Simulation summary

| Compound | Symmetry | System | Theory | Volume [Å³ per atom] | lab value |
|---|---|---|---|---|---|
| AgCuF₄Li₂ | P-3m1 | 2 + 2 superlattice | PET-MAD-S 1.6 (machine-learned potential) | 10.2 | - |
| AsMoP₂SbW | Pm | 2 + 2 superlattice | rSCAN | 17.0 | - |
| Co2PdPtNi4 | P2/m | 2 + 2 superlattice | EAM (force field) | 11.9 | - |
| AlBNP | P-6m2 | - | PBE+D3(BJ) | 14.1 | - |
| AlN₃ScY | P2/m | 1 + 1 superlattice | GGA-PBEsol | 11.4 | - |
| AgGaTe₂ | P3m1 | - | GGA-PBEsol | 30.3 | AgGaTe2 (I-42d): volume = 29.51 Å³/atom (diffraction) |
| Nb₂S₃Se₂Ta₂Te₃ | P3m1 | - | rVV10 | 23.7 | - |
| rhombohedral SnTe | - | - | GGA-PBEsol | 31.1 | SnTe (Fm-3m): volume = 31.45 Å³/atom (diffraction) |
| As₂LaRh₂Y | Imm2 | 1 + 1 superlattice | r²SCAN | 21.0 | - |
| O₄SnTi | I-4m2 | 1 + 1 superlattice | rigid-ion Morse (force field) | 12.3 | - |
| AsIn₃Sb₂ | P3m1 | - | WC | 33.0 | - |
| NbS₃Se₂Ta₂Te₃W | P3m1 | 1 + 1 superlattice | rVV10 | 23.3 | - |
| Co2SSe | P-6m2 | - | GGA-PBEsol | 13.0 | - |
| SeTi | Pnma | - | DFT-LDA | 16.5 | volume = 17.56 Å³/atom (diffraction) |
| GeSe₄V | P-3m1 | 2 + 2 superlattice | PBE+D3(BJ) | 20.6 | - |
| CoIrSi₂ | Pmc2₁ | - | GGA-PBE | 12.9 | - |
| GaIn₂Sb₃ | I-4m2 | - | r²SCAN | 33.1 | - |
| Si2SnGe | Pmm2 | 2 + 2 superlattice | GGA-PBEsol | 24.0 | - |
| BaF₂N₂SrZn₂ | P4mm | 1 + 1 superlattice | PET-MAD-S 1.6 (machine-learned potential) | 15.2 | - |
| B₂NP | R3m | - | PET-OMat-S (machine-learned potential) | 8.8 | - |
| Co4NiPtCu2 | P2/m | 1 + 1 superlattice | GGA-PBEsol | 11.4 | - |
| BaLaSi₄ | P6/mmm | - | PET-OMAD-S (machine-learned potential) | 22.6 | - |
| MoSe₄Ti | P-6m2 | - | rev-vdW-DF2 | 21.1 | - |
| face-centered cubic Au | - | - | GGA-PBEsol | 17.0 | volume = 16.88 Å³/atom (293 K, diffraction) |
| WC-type NNb | - | - | WC | 10.6 | volume = 10.44 Å³/atom (diffraction) |
| Zr4C2SeS | P-3m1 | 2 + 2 superlattice | GGA-PBEsol | 15.4 | - |
| AlAsGaP | R3m | 2 + 2 superlattice | GGA-PBEsol | 21.5 | - |
| Ba₂O₆SnZr | P4/mmm | - | MACE-MPA-0 (machine-learned potential) | 15.0 | - |
| S₂Se₂SnTi | P3m1 | 2 + 2 superlattice | PBE+D3(BJ) | 22.1 | - |
| O₆Pb₂RuZr | R3m | - | MACE-MPA-0 (machine-learned potential) | 13.9 | - |
| Ag₂CuLiTi₄ | P4mm | 2 + 2 superlattice | GGA-PBE | 16.7 | - |
| BiO₃Ru | R3c | - | GGA-PBEsol | 11.8 | - |